Crystal; Symmetry; Case; Theory; Remark; Result; measured
Sb3Se2; R-3m, #166; -; r2SCAN+rVV10; -; total magnetic moment per atom 0.0 μB/atom; -
BeHgSn2As4; I-42m; temperature: 300; HSE06; k-mesh untested; "largest principal value of the lattice thermal conductivity tensor at 300 K (HSE06, phonon BTE) 8.05 W/m-K; average isotopically pure lattice thermal conductivity at 300 K (BTE, HSE06) 7.38 W/m-K; lattice thermal conductivity κa at 300 K (Boltzmann transport, HSE06 hybrid functional) 8.05 W/m-K; κ_lat along the b axis at 300 K from the phonon Boltzmann equation in HSE06 8.05 W/m-K; lattice thermal conductivity along the c axis at 300 K (BTE, HSE06) 5.42 W/m-K"; -
Mo2Cs3Br9; P6_3/mmc, #194; -; r2SCAN+U+rVV10; -; "density ρ 4.63 g cm⁻³; energy above the lowest-energy combination of other phases -71 meV/atom"; -
ordered Ga0.75Al0.25N; Pm, #6; -; strained cells' stresses (r2SCAN); -; AMSET input longitudinal modulus 358 GPa; -
orthorhombic GeS; Pnma; -; HSE06, on the structure from r2SCAN+rVV10; -; ε∞ (HSE06) 10.19; electronic permittivity = 14.8 (along c)
AcIr3Ga2; P6/mmm; -; r2SCAN, for the best-conducting or the mean polarisation; above a zero of ε1 at 3.38 eV that is too damped to count; lowest plasmon resonance energy (max-conductivity or avg. polarization) 13.54 eV; -
CsYZnTe3; Cmcm; -; r2SCAN; -; ε_inf 6.07; -
Al5Sb3Te3; Pmm2, #25; -; r2SCANh; without LO-TO splitting; ω_max(Γ) 365 cm-1; -
CrBa3S5; P6_3/mcm, #193; -; r2SCAN, with independent particles; -; "film k at 365 nm 0.77; index of refraction of the film at 365 nm 2.79"; -
GeSi2S6; C2/c, #15; -; phonons at Γ and the response to a field (r2SCAN+rVV10); -; "relative permittivity εr (static, AMSET input) 8.1; effective polar phonon energy 40 meV"; -
langasite-type TaAl3Sr3Si2O14; -; -; r2SCANh; -; "calculated Eg (direct) 6.28 eV; density ρ 4.57 g cm⁻³; energy above the lowest-energy combination of other phases -12 meV/atom"; -
BiInTe; Pnma; -; r2SCAN; -; "density ρ 6.90 g cm⁻³; energy above the lowest-energy combination of other phases -7 meV/atom; cohesive energy per atom 2.64 eV per atom"; -